[PBEsol] monoclinic Zr8Si7Ge (C2/m, no. 12): density of states within about 0.4 eV of the Fermi level = 0.438 states/eV per atom
[r2SCAN] rhombohedral ReWS2Se2 (R3m, no. 160): density of states within about 0.2 eV of the Fermi level = 0.522 states/eV per atom
[PBE] monoclinic MoW2S5Se (Cm, no. 8): hole mass (harmonic mean over directions) = 0.669 m_e
[PBE] monoclinic CrAs2P2 (P21/c, no. 14): volume = 17.6 Å³ per atom
[PBEsol] trigonal Ga4PAs2Sb (P3m1, no. 156): formation energy = -0.24 eV per atom
[LDA] monoclinic GaAl2In2Y3N8 (Cm, no. 8), +2.4% uniaxial strain along [100], other dimensions held: electron effective mass = 0.53 electron masses
[rev-vdW-DF2] monoclinic ReMoSe4 (Cm, no. 8): formation energy = -0.40 eV per atom
[r2SCAN] cubic Bi2Na (Fd-3m, no. 227): bulk modulus = 34 GPa
[GW (G0W0 from PBE)] Zr2SSe3 (P3m1), on the lattice of Sn2SSe3: calculated band gap = 0.96 eV
[r²SCAN+D3(BJ)] tetragonal zinc monoselenide (P4/nmm, no. 129): calculated band gap = 2.09 eV; vs lab value: ZnSe (zincblende, F-43m): band gap 2.7 eV (298 K)
[rigid-ion Morse (force field)] MgSiO3 (C2/m), +1.5% biaxial strain in the (100) plane (remark: without LO-TO splitting): highest zone-center phonon = 903 cm⁻¹; vs lab value: unstrained MgSiO3 (R-3): highest zone-centre phonon 802 cm⁻¹ (powder, 293 K, Raman spectroscopy)
[SevenNet-l3i5 (machine-learned potential)] tetragonal TiSrN2 (P4/nmm, no. 129), at 20 GPa: volume = 13.0 Å³ per atom
[MACE-MPA-0 (machine-learned potential)] cubic Ni2FeO4 (Fd-3m, no. 227): volume = 10.5 Å³ per atom
[PBE] trigonal CdZnTe2 (P3m1, no. 156), -2.25% uniaxial strain along [11-20]: mean transverse strain = 0.648 %
[revPBE] TaNb3N4 (Imm2): formation energy = -1.22 eV per atom
[optB86b-vdW] RhCo2Pt3 (P4/mmm), +1% uniaxial strain along [100]: magnetic moment = 0.79 μB per atom